Calculated properties

| formula | symmetry | case | experiment | theory | remark | result |
|---|---|---|---|---|---|---|
| Si5B2O13 | P1, triclinic | - | - | r2SCAN+rVV10 | without LO-TO splitting | ω_max(Γ) 1421 1/cm |
| OsP3 | P-1, triclinic | - | - | r2SCAN | - | volume per atom 16 Å³/atom |
| Cs3AsO4 | Pnma, orthorhombic | - | - | HSE06 | - | calculated lowest direct bandgap 5.28 eV |
| Na3PO2S2 | Cm, monoclinic | - | - | r2SCAN+rVV10 | - | mass density 2.28 g/cm3; cohesive energy (E_coh) 4.07 eV/atom |
| BaB2O4 | C2, monoclinic | - | - | r2SCAN+rVV10 | - | enthalpy of formation -2.9 eV/atom |
| PrBiO3 | Pnma, orthorhombic | - | - | r2SCAN | - | optical permittivity ε_opt 5.90; lowest zone-center optical phonon frequency -169 1/cm; top of the phonon spectrum at Γ with the LO–TO correction applied 561 1/cm |
| CsBF4 | F-43m, cubic | - | CsBF4 (barite type, Pnma): refractive index = 1.36 (at 589 nm, single value) | r2SCAN, of the electrons alone, at long wavelengths | - | optical refractive index 1.351; birefringence magnitude 0.000 |
| K2TeI2Cl4 | C2/m | - | - | r2SCAN+rVV10 | - | volume per atom 34 Å³/atom |
| KPO3 | P2_1/c, monoclinic | gap: HSE06, wavelength: 589, thickness: 500 | - | r2SCAN with independent particles and HSE06's gap, at 589 nm | - | real part of the refractive index at 589 nm (provided the direct gap exceeds the photon energy) 1.54; double refraction at 589 nm (if that is longer than the direct-gap wavelength) 0.022 |
| CeP2O7 | R-3, rhombohedral | spin polarisation off | - | r2SCAN | - | mass density 2.92 g/cm3; cohesive energy (E_coh) 5.84 eV/atom |
| PbLuCuSe3 | Cmcm, orthorhombic | - | - | HSE06 | - | enthalpy of formation -1.1 eV/atom |
| TaN | P-62m | - | bulk modulus = 288 GPa (powder, synchrotron X-ray diffraction in a diamond anvil cell) | a learned potential, Reuss's bound at 300 K, on a structure that the potential relaxed and DFT didn't | - | Reuss bulk modulus at 300 K from a machine-learning interatomic potential 321 GPa |